Calculated properties

compound & symmetry & system & experimental value & method & remark & result \\
\hline
ordered CoGe₀.₄Si₀.₆ & No. 12 & - & - & DFT (PBEsol) & - & shortest Ge nearest-neighbour distance 2.334 angstrom; largest Ge–ligand distance in the first coordination shell 2.718 angstrom \\
lonsdaleite germanium & - & ε_[112̄0] = +0.5%, uniaxial & - & hybrid DFT (HSE06) & - & calculated lowest direct band-gap energy E_dir 0.216 eV \\
Zr3TiS8 & Amm2 & at 3 GPa & - & DFT (PBE) & - & cell parameter a 4.288 angstrom; b-axis lattice constant 8.726 angstrom; c lattice constant 12.51 angstrom; mass density 4.102 g/cm3; mean nearest-neighbour distance 2.500 angstrom; shortest Ti nearest-neighbour distance 2.428 angstrom \\
GeBi₄Te₇ & No. 164 & biaxial ε∥ = +3%, (0001) plane & unstrained GeBi4Te7 (P-3m1): a = 4.36, c = 23.92 Å (powder XRD); unstrained GeBi4Te7 (trigonal, P-3m1): density 7.638 g/cm³ (from X-ray cell) & rev-vdW-DF2 & - & cell parameter a 4.521 angstrom; c lattice constant 23.20 angstrom; mass density 7.285 g/cm3; mean nearest-neighbour distance 3.114 angstrom; shortest Bi nearest-neighbour distance 3.109 angstrom; largest Bi–ligand distance in the first coordination shell 3.301 angstrom \\
Zn₂CdSe₃ & No. 156 & - & - & r²SCAN+D3(BJ) & - & polycrystalline shear modulus in the Voigt-Reuss-Hill approximation 23.36 GPa; aggregate Young's modulus Y (VRH) 62.26 GPa; elastic stiffness constant C11 96.98 GPa; elastic stiffness constant C12 43.88 GPa; elastic stiffness constant C13 40.64 GPa \\
cubic zirconium monocarbide & - & - & volume 12.98 Å³/atom (298 K, diffraction) & DFT (r2SCAN) & - & V/N 13.1 Å3/atom \\
HfSnS2Se2 & - & sheet & - & hybrid DFT (HSE06) & doubtful & ionization energy 6.31 eV \\
VBaSe₃ & No. 194 & nonmagnetic calculation & - & optB88-vdW & doubtful: it includes the strain energy of another functional's geometry & energy relative to the solution obtained from ferromagnetic initial spins 91.04 meV per V atom \\
Al₂FeLa₃O₉ & No. 123 & biaxial ε∥ = -3%, (001) plane & - & DFT (PBEsol) & - & cell parameter a 3.659 angstrom; c lattice constant 11.65 angstrom; mass density 7.138 g/cm3; mean nearest-neighbour distance 2.000 angstrom; shortest La nearest-neighbour distance 2.588 angstrom; largest La–ligand distance in the first coordination shell 2.676 angstrom \\
Nb2W2CN & P4mm & - & - & PET-OMat-S (machine-learned potential) & - & E_form -0.48 eV atom⁻¹ \\
Ba2ZrSnO6 & P4/mmm & - & BaZr0.5Sn0.5O3 (alloy, Pm-3m): band gap 4.2 eV (UV-vis diffuse reflectance at room temperature) & HSE06@PBE & - & calculated lowest direct band-gap energy E_dir 5.434 eV \\
Al₂CuCo & No. 123 & - & - & DFT (PBEsol) & - & V/N 12.1 Å3/atom \\
NbPb₂ScO₆ & No. 25 & biaxial ε∥ = -1%, (010) plane & unstrained NbPb2ScO6 (alloy, Pm-3m): band gap 3.2 eV (optical absorption edge) & DFT (PBE) & - & calculated bandgap 2.25 eV \\
Au4InBi & R3 & -1.5% uniaxial strain along [0001] & - & DFT (LDA) & doubtful & total energy per atom referenced to zero strain 1.118 meV atom⁻¹ \\
SnSi₂ & No. 139 & - & - & GFN1-xTB (tight binding) & - & V/N 16.7 Å3/atom \\
CdAgMg₂ & No. 225 & ε_[111] = +1%, uniaxial & - & DFT (PBEsol) & - & N(E) within ~0.2 eV of EF 0.276 states/eV per atom; average Fermi velocity 12.60 10⁵ m/s; total energy per atom referenced to zero strain 0.548 meV atom⁻¹; uniaxial stress (tension positive) 1.133 GPa \\
CsTe2Se6 & R-3m & - & - & DFT (PBEsol) & - & E_form -0.07 eV atom⁻¹ \\
Y₆AlC₂Pb & No. 123 & - & - & PET-OMat-S (machine-learned potential) & - & V/N 23.5 Å3/atom \\
In₂ScYN₄ & No. 69 & - & - & vdW-DF & - & hole effective mass mh* harmonically averaged over directions 0.518 m_e \\
ordered WSe₀.₇₅Te₁.₂₅ & No. 6 & biaxial ε∥ = +1.5%, (001) plane & - & r²SCAN+D3(BJ) & - & cell parameter a 6.219 angstrom; b-axis lattice constant 3.476 angstrom; c lattice constant 13.62 angstrom; mass density 9.083 g/cm3; mean nearest-neighbour distance 2.662 angstrom; shortest W nearest-neighbour distance 2.533 angstrom \\
Hf2Zn & I4/mmm & - & - & DFT (PBE) & - & V/N 19.9 Å3/atom \\
Nb₃C₂ & No. 62 & - & - & DFT (PBE) & - & V/N 12.5 Å3/atom \\
germanium(IV) nitride & No. 159 & ε_[11̄00] = -0.75%, uniaxial & - & PET-OMAD-S (machine-learned potential) & - & total energy per atom referenced to zero strain 0.512 meV atom⁻¹; uniaxial stress (tension positive) -1.725 GPa \\
InAg₄ & No. 187 & biaxial ε∥ = +1.2%, (0001) plane & - & DFT (PBEsol) & - & V/N 18.2 Å3/atom \\
SnLa₂PbO₆ & No. 146 & - & - & rSCAN & - & effective mass of electrons 1.66 m_e \\
K₂BaS₂ & No. 164 & - & - & MACE-MPA-0 (machine-learned potential) & - & bulk modulus B0 24 GPa \\
sodium bismuth disulfide & No. 166 & - & - & PBE+D3(BJ) & - & energy per atom referenced to the P4/mmm structure -94.95 meV atom⁻¹ \\
lanthanum oxyselenide & No. 164 & - & volume 20.44 Å³/atom (diffraction) & DFT (PBE) & - & V/N 20.9 Å3/atom \\
Pt₂Mn₃W₃ & No. 187 & biaxial ε∥ = +3%, (112̄0) plane & - & PET-OMat-S (machine-learned potential) & - & total energy per atom referenced to zero strain 22.51 meV atom⁻¹; direction-averaged in-plane stress σip (positive for tension) 5.520 GPa \\
tetragonal tungsten silicide & - & ε_[110] = +1.2%, uniaxial & - & PET-OMAD-S (machine-learned potential) & - & lowest Γ-point phonon frequency excluding acoustic modes (imaginary reported as negative) 241.1 cm-1 \\
Cd₂ZnSe₂Te & No. 156 & - & - & DFT (PBE) & - & V/N 29.7 Å3/atom \\
ScCu2InO4 & P2/m & - & - & vdW-DF-C09 & - & E_form -1.87 eV atom⁻¹ \\